Calculations on hexagonal zirconium titanium silicide ZrTiSi2 (P-6m2, no. 187) with PET-OMAD-S (machine-learned potential) yield a bulk modulus K of 123 GPa.
Calculations on Sr3Nb2SnO9 (P4/mmm) with SevenNet-l3i5 (machine-learned potential) yield a bulk modulus K of 156 GPa.
With DFT-LDA, we obtain for cubic cadmium selenide CdSe (Fm-3m, no. 225) a bulk modulus K of 79 GPa. In experiments on it, the bulk modulus is 74 GPa (6-coordinate, high-pressure phase).
Calculations on Ge3C5 (P-43m) with DFT (PBEsol) yield a bulk modulus K of 222 GPa.
Calculations on cubic Ag (Fm-3m, no. 225) with EAM (force field) yield a bulk modulus K of 104 GPa. As measured, it has a bulk modulus of 100.7 GPa (300 K).
With MACE-MPA-0 (machine-learned potential), we obtain for monoclinic GeBiSbTe4 (C2/m, no. 12) a bulk modulus K of 39 GPa.
With DFT-LDA, we obtain for monoclinic InAlGa2As2Bi2 (Pm, no. 6) a bulk modulus K of 55 GPa.
With SevenNet-0 (machine-learned potential), we obtain for hexagonal strontium germanide Sr2Ge (P6_3/mmc, no. 194) a bulk modulus K of 29 GPa.
Calculations on InAs (P63mc) (on the lattice of InSb) with DFT (PBEsol) yield a bulk modulus K of 17 GPa. Experimentally, unstrained InAs (F-43m) has a bulk modulus of 58 GPa.
With DFT (PBE), we obtain for tetragonal gallium scandium nitride GaSc2N3 (I4/mmm, no. 139) a bulk modulus K of 194 GPa.
With optB88-vdW, we obtain for rhombohedral GeSnSSe (R3m, no. 160) a bulk modulus K of 36 GPa.
With DFT (PBE), we obtain for cubic scandium gallium carbide Sc3GaC (Pm-3m, no. 221) a bulk modulus K of 102 GPa.
Calculations on diamond cubic Si (Fd-3m, no. 227) with modified Tersoff (force field) yield a bulk modulus K of 101 GPa. When it is measured, the bulk modulus is 98.8 GPa (diamond).
Calculations on zinc blende GaN with DFT (PBEsol) yield a bulk modulus K of 187 GPa. As measured, GaN (P63mc) has a bulk modulus of 210 GPa (isotropic average of measured elastic constants).
With MACE-MPA-0 (machine-learned potential), we obtain for monoclinic SbGa2Al3N6 (Cm, no. 8) a bulk modulus K of 143 GPa.
Calculations on rhombohedral vanadium aluminum oxide VAl3O6 (R3, no. 146) with PET-OMat-S+D3(BJ) (machine-learned potential) yield a bulk modulus K of 227 GPa.
With MACE-MPA-0 (machine-learned potential), we obtain for hexagonal tungsten chromium antimonide WCrSb2 (P-6m2, no. 187) (remark: not the ground state; doubtful: it relaxed to a cell whose proportions differ from the given one's by over 8%) a bulk modulus K of 76 GPa.
With GFN1-xTB (tight binding), we obtain for monoclinic ZrSi5N8 (Pm, no. 6) a bulk modulus K of 153 GPa.
With MACE-MPA-0 (machine-learned potential), we obtain for tetragonal barium titanium lead oxide Ba2TiPbO6 (P4mm, no. 99) a bulk modulus K of 107 GPa.
With PBEsol+D3(BJ), we obtain for hexagonal BiTeF (P6_3mc, no. 186) a bulk modulus K of 43 GPa.
Calculations on rhombohedral intermetallic RuRhCo2 (R-3m, no. 166) with MACE-MPA-0 (machine-learned potential) yield a bulk modulus K of 231 GPa.
With r2SCAN+rVV10, we obtain for tetragonal Cd2SSe (P4/mmm, no. 123) a bulk modulus K of 80 GPa.
With DFT (PBEsol), we obtain for trigonal cadmium zinc sulfide CdZn3S4 (P3m1, no. 156) a bulk modulus K of 73 GPa.
Calculations on WO2 (P63/mmc) with PBE+D3(BJ) yield a bulk modulus K of 110 GPa.
With PET-OMat-S (machine-learned potential), we obtain for SnSi5 (C2/m) a bulk modulus K of 75 GPa.
With optB86b-vdW, we obtain for face-centered cubic Ac a bulk modulus K of 26 GPa.
With SevenNet-0 (machine-learned potential), we obtain for monoclinic Si3CO8 (C2, no. 5) a bulk modulus K of 30 GPa.
With SevenNet-0 (machine-learned potential), we obtain for perovskite SrMoO3 (Pm-3m, no. 221) a bulk modulus K of 154 GPa.
Calculations on trigonal cadmium zinc selenide CdZnSe2 (P3m1, no. 156) with PET-OMat-S (machine-learned potential) yield a bulk modulus K of 48 GPa.
With PET-MAD-S 1.6 (machine-learned potential), we obtain for orthorhombic Se (Pmma, no. 51) (remark: doubtful: it relaxed to a cell whose proportions differ from the given one's by over 8%) a bulk modulus K of 23 GPa. In experiments on Se (P3221), the bulk modulus is 14.9 GPa (single crystal, high-pressure single-crystal X-ray diffraction).
Calculations on cubic VC with revPBE yield a bulk modulus K of 297 GPa.
Calculations on BiSbSeTe2 (Pm) with PET-OMAD-S+D3(BJ) (machine-learned potential) yield a bulk modulus K of 43 GPa.